SrGd₂BeO₅ (011) surface (Pna2₁) by r2SCAN (remark: may be polar) => surface energy 1.2 J/m2
MgSbF₅ (010) surface (C2/c) by r²SCAN+rVV10 => ionization potential 7.7 eV
InV3O9 (P21/m) by HSE06 => complexity factor of the electrons in HSE06 6.5, electron mass in HSE06, in the lightest direction 0.50 mₑ, electron mass in HSE06, in the heaviest direction 42.43 mₑ, least vertical distance from the electrons' band to the next, near its edge, in HSE06 0.42 eV, assured complexity factor of the electrons in HSE06 3.3, assured density-of-states mass of the electrons in HSE06 2.91 mₑ
Ta₆W₃Re (102̄) surface (P2₁/m) by r2SCAN => surface energy 3.0 J/m2
thortveitite-type Cd2As2O7 (C2/m) by r2SCAN => volume 14 Å³/atom [experimental value: volume 13.55 Å³/atom (293 K, diffraction)]
CaCN₂ (R3̄m) by QSGW with the vertex => band gap by QSGW with the vertex 6.53 eV, least direct gap by QSGW with the vertex 7.19 eV
chalcopyrite MgGeP₂ by r²SCAN+rVV10 => volume 22 Å³/atom
TiV₃ (P4/nmm) by r2SCAN => volume 15 Å³/atom
YAl3N4 (Cm), V on Y's site by r²SCAN, against HSE06's band edges => defect's donor level, below the conduction-band bottom 1.01 eV, defect's deepest level, from the nearer band edge 1.69 eV
Sr₂ZnN₂ (I4/mmm) by r²SCAN+rVV10 => magnetic moment 0.0 μB/atom
Sc₅Ga₂Te₂ (100) surface (Cmce) by r2SCAN => work function 3.7 eV
Mg₁₅OsSi₁₆O₄₈ (Cm) by r2SCAN => formation energy -2.7 eV/atom